Computed values

Compound, Symmetry, Case, Method, Remark, Calculated band gap [eV], observed
MoSi2-type OsAl2, -, -, LAK, -, 0.63, -
gamma-tungsten trioxide, -, -2% uniaxial strain along [100], PBEsol, -, 1.58, "unstrained WO3 (monoclinic, P21/c): band gap = 2.8 eV"
PbSn5Te6, C2/m, -, PBE0, -, 0.97, -
LaScSe2, "R-3m, no. 166", -, AM05, -, 0.00, -
Al6PAs2Sb3, P3m1, -1.5% biaxial strain in the (0001) plane, LDA, -, 0.33, -
PtCo2Pd, "P4mm, no. 99", -, vdW-DF-cx, -, 0.00, -
HfZr2S4Se2, "P-3m1, no. 164", -, HISS, -, 1.59, -
Sc2In2S, R-3m, -1.5% uniaxial strain along [11-20], HSE06, -, 0.00, -
BiInS3, P21/m, -, HSE06, -, 1.99, "BiInS3 (Pnma): band gap = 1.3 eV (film, 500 nm, optical absorption)"
Na2AsF5, "I4mm, no. 107", -, DD-PBE0, -, 9.25, -
Zr4AuGa, "I422, no. 97", -, HSE06, -, 0.00, -
CrAlSe3, "Cmc21, no. 36", -, r2SCAN+rVV10, -, 0.84, -
MgCN2, R-3m, +2.25% shear strain between [11-20] and [1-100], GW (G0W0 from r2SCAN), -, 6.50, -
Ti2NbV2Fe, "C2/m, no. 12", -, HSE12s, -, 0.00, -
ordered Zn0.25Cd0.25Hg0.5Se0.25Te0.75, "Pmm2, no. 25", -, N12, -, 0.00, -
YPt, "P63/mmc, no. 194", -, HSE06, -, 0.00, -
CaAg2GeS4, I222, "+1.5% uniaxial strain along [100], other dimensions held", MS0, -, 0.86, -
Ag3InAl2Se6, "I-4, no. 82", -, r2SCAN, -, 1.25, -
KAgZn3SO3, "Cm, no. 8", -, HSE06, -, 1.92, -
Ni2AuGa, "P4/mmm, no. 123", "+2.4% biaxial strain in the (001) plane, other dimensions held", HSE12s, -, 0.00, -
cubic silicon nitride, -, "+3% biaxial strain in the (111) plane, other dimensions held", sX-LDA, -, 3.85, "unstrained Si3N4 (Fd-3m): band gap = 4.85 eV (powder, soft X-ray emission and absorption)"
BaScSi, "P4/nmm, no. 129", -, HISS, -, 0.00, -
Ca3MgRh4N4, I4/mmm, -, HSE06, -, 0.00, -
NiAs-type titanium monoselenide, -, +2% biaxial strain in the (11-20) plane, rVV10, -, 0.00, -
WHfNbO6, "P1, no. 1", -, HSE06, doubtful, 0.00, -
Mg2ZrN2, "P-3m1, no. 164", -, HSE06, -, 0.00, -
MgZnHgCl6, Cm, -, LDA (VWN), -, 2.43, -
ordered SrSb0.5As2.5, "Cm, no. 8", -, HISS, -, 1.04, -
In7N2P5, "R3m, no. 160", -, HSE06, -, 0.00, -
Ba4SnSiS8, Pm, -, HSE12+SOC, -, 3.83, -
NaLiTiTeO6, R3, -, GW (G0W0 from HSE06), -, 5.66, -
CoNiCu, "P3m1, no. 156", -, optB88-vdW, -, 0.00, -